{"formula": "CaCoSb2", "sg": "#129", "case": "8 GPa", "xc": "DFT-LDA", "net spin moment [μB per atom]": 0.11}
{"formula": "YMnPdGe2", "sg": "I-4m2", "xc": "DFT (PBEsol)", "net spin moment [μB per atom]": 0.70}
{"formula": "antiperovskite Co4N", "case": "[001] axis strained by +2%, remaining dimensions unchanged", "xc": "AM05+SOC", "net spin moment [μB per atom]": 1.24}
{"formula": "CrRh4", "sg": "#87", "case": "under biaxial strain of -1% in the (001) plane", "xc": "DFT (PBEsol)", "net spin moment [μB per atom]": 0.25}
{"formula": "Mn2CoPb", "sg": "#216", "case": "at the lattice parameters of Mn2CoGe", "xc": "r2SCAN meta-GGA", "net spin moment [μB per atom]": 2.07}
{"formula": "MnCoFe2", "sg": "#123", "case": "+0.75% [001] uniaxial strain", "xc": "rSCAN", "net spin moment [μB per atom]": 1.97}
{"formula": "NaCrHfTe4", "sg": "#8", "case": "FM state", "xc": "MN15-L", "net spin moment [μB per atom]": 0.43}
{"formula": "Hf2TiVO8", "sg": "#25", "xc": "DFT (PBEsol)", "net spin moment [μB per atom]": 0.08}
{"formula": "Mn2AgAl3", "sg": "P4/mmm", "case": "-1.5% uniaxial strain along [001]", "xc": "SCAN+rVV10", "net spin moment [μB per atom]": 0.82}
{"formula": "LiCoCl3", "sg": "#36", "case": "antiferromagnetic order between adjacent (001) planes", "xc": "r²SCAN+rVV10", "net spin moment [μB per atom]": 0.00}
{"formula": "Hf2ZrMoO8", "sg": "P-42m", "xc": "PBE0", "net spin moment [μB per atom]": 0.17}
{"formula": "SnVF5", "sg": "Immm", "case": "spins ferromagnetic", "xc": "HSE06 hybrid DFT", "net spin moment [μB per atom]": 0.29}
{"formula": "CoCr2TiSe6", "sg": "#146", "xc": "MS0", "net spin moment [μB per atom]": 0.50}
{"formula": "Th2FeSnN2As2", "sg": "#115", "xc": "rSCAN", "net spin moment [μB per atom]": 0.26}
{"formula": "HgMnF6", "sg": "#12", "xc": "B3PW91", "net spin moment [μB per atom]": 0.38}
{"formula": "quaternary Heusler MnFeCoGa", "case": "under biaxial strain of +1.5% in the (001) plane", "xc": "WC", "net spin moment [μB per atom]": 0.76, "lab value": "unstrained MnFeCoGa (F-43m): saturation moment per atom = 0.8 μB (5 K, SQUID magnetometry)"}
{"formula": "Hf5Mn4Cu", "sg": "P4/mmm", "case": "+2.4% uniaxial strain along [110]", "xc": "r2SCAN meta-GGA", "net spin moment [μB per atom]": 0.22}
{"formula": "Sr2MnReO6", "sg": "Fm-3m", "xc": "DFT (PBEsol)", "remark": "doubtful", "net spin moment [μB per atom]": 0.17, "lab value": "Sr2MnReO6 (double perovskite, P21/c): saturation moment per atom = 0.28 μB (4.2 K, at 5 T)"}
{"formula": "La2FeIr4Ge3", "sg": "#115", "xc": "HSE06 hybrid DFT", "remark": "not the ground state", "net spin moment [μB per atom]": 0.29}
{"formula": "Mn2NiZnC", "sg": "#123", "case": "moments aligned ↑↑↓", "xc": "AM05", "net spin moment [μB per atom]": 0.27}
{"formula": "Rb3OsS4", "sg": "#139", "xc": "SCAN+rVV10", "net spin moment [μB per atom]": 0.13}
{"formula": "La2Ni3MnGe4", "sg": "#115", "xc": "DFT (PBEsol)", "net spin moment [μB per atom]": 0.24}
{"formula": "Ta3Nb2CrC6", "sg": "P3m1", "xc": "optB86b-vdW", "net spin moment [μB per atom]": 0.13}
{"formula": "WMoCo6", "sg": "#187", "xc": "WC", "net spin moment [μB per atom]": 0.22}
{"formula": "VPt2S2Se4", "sg": "#164", "case": "antiferromagnetic order between adjacent (10-10) planes", "xc": "r²SCAN+D3(BJ)", "net spin moment [μB per atom]": 0.00}
{"formula": "Mn4Co8ZnIn3", "sg": "#221", "case": "+1% (110) biaxial strain, out-of-plane dimension fixed", "xc": "DFT (PBEsol)", "net spin moment [μB per atom]": 1.04}
{"formula": "CrSn2", "sg": "P6222", "case": "-1.5% biaxial strain in the (0001) plane", "xc": "r²SCAN+SOC", "net spin moment [μB per atom]": 1.01}
{"formula": "Cu2CoSnS4", "sg": "Fmm2", "xc": "MS2", "net spin moment [μB per atom]": 0.00}
{"formula": "Ti2MnCdC", "sg": "#139", "case": "at the lattice parameters of Sc2MnCdC", "xc": "HSE06 hybrid DFT", "net spin moment [μB per atom]": 0.41}
{"formula": "CrFeIr2", "sg": "#10", "xc": "DFT (PBEsol)", "net spin moment [μB per atom]": 0.25}
{"formula": "V3MnO8", "sg": "#8", "xc": "HSE06 hybrid DFT", "net spin moment [μB per atom]": 0.50}
{"formula": "Sc4CoAg3", "sg": "#123", "xc": "AM05", "net spin moment [μB per atom]": 0.00}